Calculated properties

With PBE0, we obtain for Cs2PbSnBr6 [P4/mmm] a calculated direct band gap of 2.473 eV. Calculations on ordered In0.5Ga0.5S0.125Se0.875 [P3m1] (at 2 GPa) with PBE+D3(BJ) yield a calculated direct band gap of 0.492 eV. Calculations on Ga3AlN4 [P3m1] (+2% uniaxial strain along [0001]) with HSE06@PBE yield a calculated direct band gap of 3.181 eV. In the lab, Ga3AlN4 (alloy, P63mc) shows a band gap of 3.95 eV (film, 106 nm, 300 K, spectroscopic ellipsometry). With GW (G0W0@PBE), we obtain for rock salt sodium fluoride [Fm-3m] a calculated direct band gap of 10.88 eV. Experimentally, NaF (Fm-3m) has a band gap of 11.5 eV. With r2SCAN meta-GGA, we obtain for ordered Hf0.5Zr0.5O2 [Pc] (+0.5% biaxial strain in the (001) plane) a calculated direct band gap of 4.701 eV. Calculations on ordered AlP0.5Sb0.5 [P-4m2] with DFT (PBEsol) yield a calculated direct band gap of 0.547 eV. With r2SCAN+rVV10, we obtain for a 2D sheet of GeSb2Te4 (GST124) a calculated direct band gap of 0.627 eV. Calculations on Li2PdH4 [I4/mmm] with DFT-LDA yield a calculated direct band gap of 1.992 eV. With DFT (PBEsol), we obtain for pyrochlore La2Hf2O7 [Fd-3m] a calculated direct band gap of 4.343 eV. With WC, we obtain for Ba3ZrHf2O9 [P4/mmm] a calculated direct band gap of 3.488 eV. Calculations on macedonite (PTO) with PBEsol0 yield a calculated direct band gap of 4.199 eV. Calculations on ordered MoS1.5Se0.5 [P3m1] (+1.5% biaxial strain in the (0001) plane) with LAK yield a calculated direct band gap of 1.240 eV. With r2SCAN meta-GGA, we obtain for Al6N5P [Cm] a calculated direct band gap of 1.229 eV. With PBE0@PBE, we obtain for Mg2PBr [R3m] a calculated direct band gap of 1.882 eV. With DFT (PBE), we obtain for SrAs2O6 [P-31m] a calculated direct band gap of 3.401 eV. With HSEsol, we obtain for rutile TiO2 [P42/mnm] (+1% uniaxial strain along [001]) a calculated direct band gap of 3.261 eV. When unstrained TiO2 (rutile, P42/mnm) is measured, the smallest direct gap is 3.2 eV. With PBE+D3(BJ), we obtain for orthorhombic MgSiN2 [Pna21] a calculated direct band gap of 4.532 eV. Experiment gives MgSiN2 (Pna21) a smallest direct gap of 6.35 eV (film, optical transmittance). Calculations on As2S3 (arsenic(III) sulfide) [C2/m] with TASK yield a calculated direct band gap of 1.467 eV. When As2S3 (phase not stated) is measured, the smallest direct gap is 2.8 eV (single crystal, absorption). With HSE06 hybrid DFT, we obtain for K5NaSe3 [P-62m] a calculated direct band gap of 2.013 eV. With HSE06 hybrid DFT, we obtain for Mg2SnGeO6 [R3] (on the lattice of Mg2TiGeO6) a calculated direct band gap of 5.240 eV. With HSE06@PBE, we obtain for ordered Sn0.5Si0.5O2 [P2_1] (+1.5% uniaxial strain along [001], other dimensions held) a calculated direct band gap of 4.981 eV. Calculations on ordered MoSe1.5Te0.5 [P3m1] (-0.75% uniaxial strain along [0001]) with LAK yield a calculated direct band gap of 1.137 eV. As measured, MoSe1.5Te0.5 (alloy, P63/mmc) has an optical gap of 1.42 eV (1 layer, photoluminescence peak). Calculations on TiSn2S3Se3 [P3m1] (-0.75% biaxial strain in the (0001) plane) with HSE06 hybrid DFT yield a calculated direct band gap of 1.027 eV. Calculations on a 2D sheet of GeBiSbS4 (+0.8% biaxial strain in its plane) with LAK yield a calculated direct band gap of 0.683 eV.